Simulation summary

We ran PBE on Al₇Co (space group #65) (remark: doubtful: the k-mesh, or the interpolation on it, may be too coarse) and found that its density of states within about 0.2 eV of the Fermi level is 0.384 states/eV per atom.
When AgW (space group #221) is calculated with r2SCAN, the density of states within about 0.2 eV of the Fermi level is 1.172 states/eV per atom and the mean Fermi velocity is 3.919 10⁵ m/s.
We ran PBE on TaWTi2Si4 (space group Pmm2) (-1% biaxial strain in the (100) plane) and found that its density of states within about 0.2 eV of the Fermi level is 0.432 states/eV per atom.
When NiPt₃Ge₂Si₂ (space group #6) is calculated with PBE, the density of states within about 0.2 eV of the Fermi level is 0.299 states/eV per atom.
We ran PBE on TaTi3Si4 (space group Pmmm) (-0.5% biaxial strain in the (100) plane) and found that its density of states within about 0.2 eV of the Fermi level is 0.611 states/eV per atom, its energy relative to the unstrained cell is 0.572 meV/atom and its mean in-plane stress, positive in tension is -1.067 GPa.
When NiPd₄PtSi₃ (space group #6) is calculated with PBEsol, the density of states within about 0.2 eV of the Fermi level is 0.245 states/eV per atom.
We ran PBEsol on C54 TiSi2 (space group Fddd) and found that its density of states within about 0.2 eV of the Fermi level is 0.363 states/eV per atom, its Drude plasma energy (mean over directions) is 5.137 eV and its resistivity times mean free path, ρλ (mean over directions) is 12.26 10⁻¹⁶ Ω m². In the lab, it shows a plasma energy of 4.2 eV (optical).
When MoHfP₂ (space group #44) is calculated with SCAN, the density of states within about 0.2 eV of the Fermi level is 0.166 states/eV per atom and the mean Fermi velocity is 3.120 10⁵ m/s.
We ran LDA on TaSi (space group Pnma) and found that its density of states within about 0.2 eV of the Fermi level is 0.540 states/eV per atom.
We ran r²SCAN+rVV10 on a sheet of MoSnS2Te2 and found that its density of states within about 0.2 eV of the Fermi level is 0.393 states/eV per atom.
When Bi₂CuAg₅ (space group #25) is calculated with PBE, the density of states within about 0.2 eV of the Fermi level is 0.359 states/eV per atom.
We ran LAK on Hf2CoPt3Si4 (space group C222) and found that its density of states within about 0.2 eV of the Fermi level is 0.418 states/eV per atom, its spin polarisation near the Fermi level is 9.71 % and its largest spin moment on one atom is 1.288 μB.
We ran PBE on aluminum diboride (space group #191) (biaxially strained by +2.25% in the (101̄0) plane) (remark: doubtful) and found that its density of states within about 0.2 eV of the Fermi level is 0.130 states/eV per atom.
We ran BLYP on CuPdCoFe (space group #47) (biaxially strained by +3% in the (001) plane) and found that its density of states within about 0.2 eV of the Fermi level is 0.883 states/eV per atom, its mean Fermi velocity is 2.850 10⁵ m/s, its spin polarisation near the Fermi level is -64.71 % and its largest spin moment on one atom is 2.959 μB.
When TaTiN₂ (space group #156) is calculated with rSCAN, the density of states within about 0.2 eV of the Fermi level is 0.689 states/eV per atom and the mean Fermi velocity is 2.783 10⁵ m/s.
When rock-salt hafnium nitride is calculated with PBEsol, the density of states within about 0.2 eV of the Fermi level is 0.302 states/eV per atom, the mean Fermi velocity is 10.99 10⁵ m/s, the shear modulus (Hill average) is 170.6 GPa, the Young's modulus (Hill average) is 428.6 GPa, the elastic constant C11 is 654.6 GPa and the elastic constant C12 is 111.8 GPa. In experiments on it, the shear modulus is 174 GPa (rock salt), the Young's modulus is 420 GPa (ceramic, 298 K, 5% porosity), the C11 is 679 GPa (295 K, neutron scattering) and the C12 is 119 GPa (rock salt).
We ran AM05 on YGaSn (space group P-62m) and found that its density of states within about 0.2 eV of the Fermi level is 0.391 states/eV per atom.
When D022 vanadium trialuminide (space group #139) (biaxially strained by +3.6% in the (001) plane) is calculated with WC, the density of states within about 0.2 eV of the Fermi level is 0.274 states/eV per atom and the mean Fermi velocity is 1.867 10⁵ m/s.
We ran r2SCAN on aluminum arsenide (space group #194) (under 2 GPa) and found that its density of states within about 0.2 eV of the Fermi level is 0.183 states/eV per atom and its mean Fermi velocity is 6.023 10⁵ m/s.
We ran r2SCAN on VTaTiSi₆ (space group #3) (biaxially strained by +2% in the (100) plane, cell otherwise fixed) and found that its density of states within about 0.2 eV of the Fermi level is 0.298 states/eV per atom and its mean in-plane stress, positive in tension is 8.760 GPa.
When LiZn (space group Pm-3m) is calculated with PBEsol, the density of states within about 0.2 eV of the Fermi level is 0.305 states/eV per atom, the mean Fermi velocity is 11.08 10⁵ m/s, the shear modulus (Hill average) is 20.53 GPa, the Young's modulus (Hill average) is 52.54 GPa, the Poisson's ratio (Hill average) is 0.279 and the elastic constant C11 is 45.73 GPa.
We ran PBEsol on IrTiSr₂S₆ (space group #87) and found that its density of states within about 0.2 eV of the Fermi level is 0.436 states/eV per atom.
When Cu3Au-type Ag₃Au (at the lattice parameters of MgAg₃) is calculated with PBE, the density of states within about 0.2 eV of the Fermi level is 0.280 states/eV per atom, the shear modulus (Hill average) is 26.50 GPa, the Young's modulus (Hill average) is 72.76 GPa, the elastic constant C11 is 115.7 GPa, the elastic constant C12 is 85.17 GPa and the elastic constant C44 is 38.37 GPa.
We ran WC on Co₆VTa (space group #187) and found that its density of states within about 0.2 eV of the Fermi level is 0.910 states/eV per atom.
We ran PBEsol on Sr2ZrRuO6 (space group I4/m) (+2.4% biaxial strain in the (001) plane) and found that its density of states within about 0.2 eV of the Fermi level is 0.272 states/eV per atom, its spin polarisation near the Fermi level is -91.73 %, its largest spin moment on one atom is 1.394 μB, its energy relative to the unstrained cell is 14.32 meV/atom and its mean in-plane stress, positive in tension is 7.465 GPa.
We ran LDA on Sn₂Si₃CGe₄ (space group #160) (remark: doubtful) and found that its density of states within about 0.2 eV of the Fermi level is 0.161 states/eV per atom.
When In2AsN (space group P-4m2) (-1% biaxial strain in the (001) plane) is calculated with PBEsol (remark: doubtful), the density of states within about 0.2 eV of the Fermi level is 0.180 states/eV per atom.
We ran PBE on Hg₂La (space group #191) (biaxially strained by -1% in the (0001) plane) and found that its density of states within about 0.2 eV of the Fermi level is 0.801 states/eV per atom, its mean Fermi velocity is 4.816 10⁵ m/s, its energy relative to the unstrained cell is 2.030 meV/atom and its mean in-plane stress, positive in tension is -1.158 GPa.
We ran RPBE on γ′-Fe₄C (+3% uniaxial strain parallel to [111]) and found that its density of states within about 0.2 eV of the Fermi level is 1.059 states/eV per atom, its spin polarisation near the Fermi level is -63.26 % and its largest spin moment on one atom is 3.053 μB.
When L11 PtCu (space group R-3m) is calculated with PBE (remark: doubtful), the density of states within about 0.2 eV of the Fermi level is 0.438 states/eV per atom.
When fcc copper is calculated with rev-vdW-DF2, the density of states within about 0.2 eV of the Fermi level is 0.298 states/eV per atom and the mean Fermi velocity is 10.99 10⁵ m/s.
When hcp iron (-1.5% uniaxial strain parallel to [112̄0]) is calculated with PBEsol (remark: doubtful), the density of states within about 0.2 eV of the Fermi level is 1.237 states/eV per atom and the mean Fermi velocity is 3.669 10⁵ m/s.